Simulation summary

When Ca3Th5P4 (R-3m) is calculated with DFT (r2SCAN), the formation energy is -1.06 eV/atom. We ran DFT (r2SCAN) on rhombohedral barium perrhenate (R3, No. 146) and found that its density is 3.86 g/cm³ and its cohesive energy is 5.78 eV/atom. When BaRe2O8 (phase not stated) is measured, the density is 5.91 g/cm³. We ran DFT (r2SCAN) on rhombohedral Y<sub>3</sub>RhCu (R3, No. 146) and found that its density is 6.09 g/cm³, its energy above competing phases is 35 meV/atom, its cohesive energy is 4.80 eV/atom and its states at Fermi level is 1.03 per eV per atom. We ran Boltzmann equation in PET-MAD, on a structure that the potential relaxed and DFT didn't on orthorhombic LiSrSb (Pnma, No. 62) (temperature: 300) and found that its mean lattice thermal conductivity at 300 K by the Boltzmann equation in a learned potential is 3.30 W/(m K), its lattice thermal conductivity in its best direction at 300 K by the Boltzmann equation in a learned potential is 4.20 W/(m K), its lattice thermal conductivity in its worst direction at 300 K by the Boltzmann equation in a learned potential is 2.53 W/(m K), its ratio of the best direction's lattice thermal conductivity to the worst's at 300 K by the Boltzmann equation in a learned potential is 1.66, its mean lattice thermal conductivity with one isotope of each element at 300 K by the Boltzmann equation in a learned potential is 3.34 W/(m K) and its mean width of the phonons, as a share of their frequency, at 300 K by the Boltzmann equation in a learned potential is 2.0 %. We ran DFT (r2SCAN) on monoclinic CaB<sub>2</sub>O<sub>3</sub>F<sub>2</sub> (C2, No. 5) and found that its strongest infrared line between 770 and 1250 cm⁻¹ is 1079 cm⁻¹, its strength of the strongest infrared line between 770 and 1250 cm⁻¹ is 1448 km/mol per formula unit and its strength per volume of all the infrared lines between 770 and 1250 cm⁻¹ is 54.99 km/mol per Å³. When LaBiHI2 (P-3m1) is calculated with DFT (r2SCAN), the net magnetic moment is 0.00 μB/atom. We ran r2SCAN+rVV10 on monoclinic Li<sub>2</sub>TiS<sub>3</sub> (C2/c, No. 15) and found that its density is 2.70 g/cm³, its energy above competing phases is -40 meV/atom and its cohesive energy is 4.46 eV/atom. When trigonal caesium hexafluorohafnate (P-3m1, No. 164) is calculated with PBE0, the volume is 20.5 Å³/atom. Measurements on Cs2HfF6 (P-3m1) find a volume of 19.65 Å³/atom (diffraction). We ran r2SCAN+rVV10 on cubic CsInBr<sub>3</sub> (Fm-3m, No. 225) and found that its calculated Kane energy of the transition across the least direct gap is 2.76 eV. When PtZn4Tl6S4 (P3m1) is calculated with DFT (r2SCAN), the width of the hyperbolic range of photon energy is 0.00 eV, the chroma C* is 6, the lightness L* is 75, the redness a* is 6, the yellowness b* is 3 and the least plasma energy over polarisations is 0.11 eV. We ran DFT (r2SCAN) on hexagonal CaAuSi (P6<sub>3</sub>/mmc, No. 194) and found that its density is 6.69 g/cm³, its energy above competing phases is 38 meV/atom, its cohesive energy is 4.10 eV/atom and its states at Fermi level is 0.44 per eV per atom. When La2LuSn (P4/mmm) is calculated with DFT (r2SCAN), the phonon-limited resistivity at 300 K along the best direction in r2SCAN is 73.81 μΩ cm, the ratio of the highest to the lowest resistivity by direction in r2SCAN is 1.12, the phonon-limited resistivity at 77 K by Ziman's formula in r2SCAN is 18.00 μΩ cm, the rise of the phonon-limited resistivity with temperature at 300 K in r2SCAN is 0.34 % per K, the Drude lifetime of the electrons at 300 K in r2SCAN is 4.8 fs and the plasma energy in r2SCAN is 3.56 eV. We ran at 1064 nm, r2SCAN carried to HSE06's gap by Miller's rule on Sr2H2(BH4)I (Pmm2) (wavelength: 1064) and found that its phase-matched effective d at 1064 nm in the best direction is 0.00 pm/V, its phase-matched d²/n³ at 1064 nm is 0.00 pm²/V², its powder's d at 1064 nm is 2.03 pm/V and its largest d for like polarisations at 1064 nm is 3.53 pm/V. When orthorhombic RbInBr<sub>2</sub> (Amm2, No. 38) is calculated with hybrid DFT (HSE06), the calculated band gap is 2.08 eV. When cubic Pb<sub>3</sub>InTe<sub>4</sub> (Pm-3m, No. 221) is calculated with r2SCAN+rVV10, the density is 7.78 g/cm³, the energy above competing phases is 37 meV/atom, the cohesive energy is 3.19 eV/atom and the states at Fermi level is 0.23 per eV per atom. We ran r2SCAN+rVV10 on Cs2LiAlP2 (Ibam) and found that its density is 3.77 g/cm³, its energy above competing phases is -59 meV/atom and its cohesive energy is 3.12 eV/atom. When trigonal BaRhH<sub>2</sub> (P3<sub>1</sub>21, No. 152) is calculated with r2SCAN+rVV10, from the Fermi surface, the mean plasma frequency is 3.87 eV. We ran DFT (r2SCAN) on tetragonal TlAcTe<sub>2</sub> (I4<sub>1</sub>/amd, No. 141) and found that its electronic permittivity is 8.49. We ran r2SCAN with independent particles and HSE06's gap, where absorption reaches 1 per μm on rhombohedral ScAlCO (R-3m, No. 166) (gap: HSE06, wavelength: 589, thickness: 500) (remark: by direct transitions alone, 1.75 eV above the indirect gap) and found that its photon energy at which absorption reaches 1 per μm is 2.93 eV. When RbY2CuS4 (Cmcm) is calculated with r2SCAN+rVV10, the formation energy is -1.94 eV/atom. When PbSbTe (P-3m1) is calculated with DFT (r2SCAN), the density is 6.96 g/cm³, the cohesive energy is 2.77 eV/atom and the states at Fermi level is 0.039 per eV per atom. We ran DFT (r2SCAN) on orthorhombic Rb<sub>2</sub>AuAs (Cmcm, No. 63) and found that its electronic permittivity is 6.15. When trigonal LiTa<sub>2</sub>S<sub>4</sub> (P-3m1, No. 164) is calculated with anisotropic Eliashberg theory in PBEsol, the superconducting temperature by anisotropic Eliashberg theory is 0.8 K. When CaYMg2 (Fm-3m) is calculated with PBEsol with the coupling to phonons, the Sommerfeld coefficient γ is 12.94 mJ/(mol K²). When cubic MoSi (Pm-3m, No. 221) is calculated with r2SCAN, for the best-conducting or the mean polarisation, the energy of the lowest plasmon for the best-conducting or the mean polarisation is 3.05 eV. When BeTiO3 (R3c) is calculated with DFT (r2SCAN), the density is 3.84 g/cm³, the energy above competing phases is 142 meV/atom and the cohesive energy is 6.45 eV/atom. We ran r2SCAN, from the Fermi surface on orthorhombic SrIn<sub>2</sub> (Imma, No. 74) and found that its mean plasma frequency is 2.95 eV. When pyrargyrite silver orthothioantimonite is calculated with DFT (r2SCAN), the density is 5.63 g/cm³, the energy above competing phases is 9 meV/atom and the cohesive energy is 3.07 eV/atom. In the lab, it shows a density of 5.8 g/cm³ (pyrargyrite, specific gravity, rounded). We ran DFT (r2SCAN) on hexagonal Zr<sub>2</sub>AsTe (P6<sub>3</sub>/mmc, No. 194) and found that its formation energy is -1.19 eV/atom. When monoclinic CuAuCl<sub>4</sub> (C2/c, No. 15) is calculated with optB86b-vdW, the formation energy is -0.53 eV/atom. We ran HSE06 with spin-orbit coupling on I-copper tungsten sulfide (I-42m, No. 121) and found that its excess of the least direct gap over the band gap by HSE06 with spin-orbit coupling is 0.35 eV and its narrowing of HSE06's band gap by spin-orbit coupling is 0.03 eV. We ran r2SCAN+rVV10 on tetragonal CaBe<sub>2</sub>Si<sub>2</sub> (I4/mmm, No. 139) and found that its energy above competing phases is 23 meV/atom and its states at Fermi level is 0.19 per eV per atom.